crystal; space group; case; observed; functional; remark; highest optical phonon frequency at Γ [1/cm]
ordered Cd0.8Zn0.2Se0.2Te0.8; Cm; -; -; PET-MAD-S 1.6 (machine-learned potential); without LO-TO splitting; 198
Tl2InBr4Cl; I4mm; -; -; PET-OMat-S (machine-learned potential); "doubtful: it relaxed to a cell whose proportions differ from the given one's by over 8%; without LO-TO splitting"; 294
BaAgAlGa2; Imm2; -; -; SevenNet-l3i5 (machine-learned potential); without LO-TO splitting; 205
Zr2VMnGe2; P-4m2; -; -; MACE-MPA-0 (machine-learned potential); without LO-TO splitting; 267
LaAuZnBi2; P3m1; -; -; PET-OMat-S (machine-learned potential); without LO-TO splitting; 147
GdRhP; I41md; -; -; PET-OMat-S (machine-learned potential); without LO-TO splitting; 354
PbLaFeSnO6; Pc; -; -; PBEsol; "not the ground state; without LO-TO splitting"; 642
Ni2AuSn; P4/mmm; -; -; MACE-MPA-0 (machine-learned potential); without LO-TO splitting; 186
Hf4AuCu2Ga; R-3m; -; -; HSE06; without LO-TO splitting; 200
ordered Hf0.5Zr0.5; P-6m2; -; -; LDA; without LO-TO splitting; 144
V6NiSi; Pm-3; -; -; SevenNet-l3i5 (machine-learned potential); without LO-TO splitting; 324
LaCdPb; P63mc; -; -; HSE06; "doubtful; without LO-TO splitting"; 135
CdPb4SeTe4; Imm2; -; -; SevenNet-l3i5 (machine-learned potential); without LO-TO splitting; 148
Hf3FeCo2; P4/mmm; -; -; PET-OMat-S (machine-learned potential); without LO-TO splitting; 204
Sb2GaPAs2; Imm2; on the lattice of In2GaPAs2; -; PBEsol; without LO-TO splitting; 341
CO2; Pnma; at a pressure of 4 GPa; CO2 (alpha-CO2 (cubic), Pa-3): highest zone-centre phonon = 2344 cm⁻¹ (film, 65 K, infrared transmission spectroscopy); LDA; without LO-TO splitting; 2443
Cu5Al4; I4/mmm; -; -; MACE-MPA-0 (machine-learned potential); without LO-TO splitting; 297
AuAlSe2; I-42d; -; -; PBEsol; without LO-TO splitting; 344
NbV3Rh12; Im-3m; -; -; PET-MAD-S 1.6 (machine-learned potential); without LO-TO splitting; 250
TaRu4Al3; Cmmm; -; -; PET-MAD-S 1.6 (machine-learned potential); without LO-TO splitting; 355
Ca2ZnSO6; R-3; -; -; HSE06; without LO-TO splitting; 819
UCdO4; R-3m; -; -; r2SCAN; without LO-TO splitting; 659
SrAg2F8; I422; -; -; vdW-DF-cx; without LO-TO splitting; 549
CaAl2P2; P63/mmc; -; -; PBEsol; without LO-TO splitting; 440